Calculated properties

Compound	Space group	System	experiment	Theory	Remark	Result
Ga8Te3Se4S	P1	As at the Se position (As_Se) (site 3 of 4), site fraction 1/8	-	TASK	doubtful: the moment doesn't fit the electron count, so bands are partly filled on this k-mesh	total magnetic moment per cell 0.556 μ_B; maximum local spin moment 0.055 μ_B
TaTi5C5	P-1	neutral Ti vacancy (V_Ti) (site 2 of 3), 33 atoms per supercell	-	PBEsol	-	N(E) within ~0.4 eV of E_F 0.387 states/eV per atom
AlGa5N6	Pmm2	-	-	LDA	-	calculated largest E_g near the Fermi energy 2.037 eV; calculated E_gap (HOMO-LUMO) 2.037 eV
titanium monosulphide	I41md	-	TiS (P63/mmc): formation enthalpy = -269.8 kJ/mol (thermochemical tables of Kubaschewski et al.)	PBEsol	-	formation enthalpy -1.7 eV per atom
ZrCrCN	R3m	(11-20) slab, 4.7 Å thin film	-	r2SCAN	not the ground state; doubtful: it includes the strain energy of another functional's geometry	surface formation energy 3.0 J m-2
phosphorus(V) sulfide	C2/c	Se at the S position (Se_S) (site 2 of 3), site fraction 1/40	-	HSE06+D3	-	calculated largest E_g near the Fermi energy 2.653 eV; calculated E_gap (HOMO-LUMO) 2.653 eV
Y3La3P2As4	C2	-	-	PBEsol	-	formation enthalpy -1.6 eV per atom
Ag3Pd	Pmmn	-	-	HISS	-	N(E) within ~0.4 eV of E_F 0.199 states/eV per atom
Mo2CrC2	C2/m	-	-	MACE-MPA-0 (machine-learned potential)	-	bulk modulus B_0 220 GPa
Sc3N2	P-3m1	neutral N vacancy, 35-atom cell, Sc-rich	-	PBEsol	-	formation enthalpy 0.5 eV
Cd2MgIr4Si	Amm2	-	-	HSE12s	-	calculated band gap 0.0 eV
YbRbO2	R-3m	S at the O position (S_O), site fraction 1/14	-	PBEsol	-	ΔE_sub 2.3 eV